DFT results

Fe3Co4Ge [P4/mmm] / PBEsol+SOC / net moment 1.80 μB/atom
Ba2Au2CoO2Se2 [I4/mmm] / mBEEF / net moment 0.30 μB/atom
CaAuMnSi2 [I-4m2] / r²SCAN+rVV10 / net moment 0.79 μB/atom
Co5AlIn2 [I4/mmm] / WC / net moment 0.63 μB/atom
Ti2PdAl3 [R-3m], at the lattice parameters of Zr2PdAl3 / r²SCAN / net moment 0.42 μB/atom
CoPdCu2N [P4/mmm], -3% biaxial strain in the (001) plane / r²SCAN / net moment 0.37 μB/atom
Co2Ni4AlGe5 [I4/mmm] / LDA+SOC / net moment 0.05 μB/atom
CoCu7 [Fmmm] / r²SCAN / net moment 0.00 μB/atom
sodium nickel dioxide (NaNiO2) [P21/c], strained +4.5% in shear between [100] and [010] / r²SCAN+rVV10 / net moment 0.25 μB/atom
Ti3AuN [Pm-3m], (001) in-plane biaxial strain of +3%, no out-of-plane cell relaxation / HISS (remark: doubtful: the cells may be in different spin or electronic states, so their differences needn't come from the stated change) / net moment 0.35 μB/atom
Pb2FeNbO6 [Fm-3m] / HSE06 (remark: not the ground state; doubtful: two programs disagree under PBEsol) / net moment 0.50 μB/atom
VF2Cl2 [P2/c], under 3 GPa / HISS / net moment 0.20 μB/atom
MoCd4 [Im-3m] / GGA-PBEsol / net moment 0.44 μB/atom
GdCoGe3 [Fmm2] / HISS / net moment 1.39 μB/atom
Sr2FeO2F2 [I4/mmm] / HSE06 / net moment 0.57 μB/atom
Mn2CoGa [F-43m], +2.4% isotropic strain within the (001) plane / rSCAN / net moment 1.99 μB/atom; vs observed: unstrained Mn2CoGa (F-43m): saturation moment per atom = 0.5125 μB (polycrystal, 5 K, SQUID VSM magnetisation)
ordered Mo0.75W0.25O2 [Pm-3m] / LDA (remark: doubtful: a missing or small moment may come from starting with too little spin, or none) / net moment 0.45 μB/atom
EuAgSeF [P4/nmm] / LDA (VWN) / net moment 1.74 μB/atom
In2CrN3 [C2/m] / optPBE-vdW / net moment 0.00 μB/atom
Ce2TiAlO6 [R-3] / PBEsol+SOC / net moment 0.29 μB/atom
Mn4Pd3Fe [P4/mmm] / GGA-PBEsol / net moment 1.99 μB/atom
LaPdMnGe2 [I-4m2], at 5 GPa / PBEsol+SOC / net moment 0.71 μB/atom
Hf2CrN3 [Immm] / AM05 / net moment 0.38 μB/atom
V2FePd5 [I4/mmm] / WC / net moment 0.46 μB/atom
SnMn2S6 [P-3m1] / rVV10 / net moment 0.66 μB/atom
CrNb [Pm-3m], at the lattice parameters of TiNb / mBEEF / net moment 0.44 μB/atom
FeAlO4 [P21/c], at the lattice parameters of RuAlO4 / HSE12s / net moment 0.50 μB/atom
Sc3TiIn4 [I4/mmm] / HSE06 / net moment 0.37 μB/atom
Fe2MnPd [Cmmm] / MS0 (remark: not the ground state) / net moment 2.52 μB/atom
Fe5W3 [R32] / HSE06 / net moment 1.48 μB/atom
PrHI2 [P63/mmc] / r²SCAN+D3(BJ) / net moment 0.50 μB/atom
CoPt2Ni [P2/m] / LAK / net moment 0.87 μB/atom